Computed values

1. CaTi2O4-type MgAl2O4, +2.25% strain along [100], no Poisson relaxation: DFT (PBEsol) strain energy 6.147 meV/atom, axial stress under uniaxial loading (tensile positive) 9.929 GPa
2. Ag3AsO4 (P-43n): HSE06 hybrid DFT computed band gap 1.24 eV [measured: band gap = 1.6 eV (powder)]
3. LaY3Ni4 (Cm): LAK (remark: doubtful: it includes the strain energy of another functional's geometry) mixing energy relative to LaNi and YNi in the Cmcm structure 11.10 meV/atom
4. SrPbSSe (R3m): PET-OMAD-S (machine-learned potential) polycrystalline shear modulus in the Voigt-Reuss-Hill approximation 26.29 GPa, VRH-averaged elastic modulus E 66.88 GPa, elastic stiffness c11 80.31 GPa, elastic stiffness c12 26.93 GPa, elastic stiffness c13 38.17 GPa, elastic stiffness c33 72.78 GPa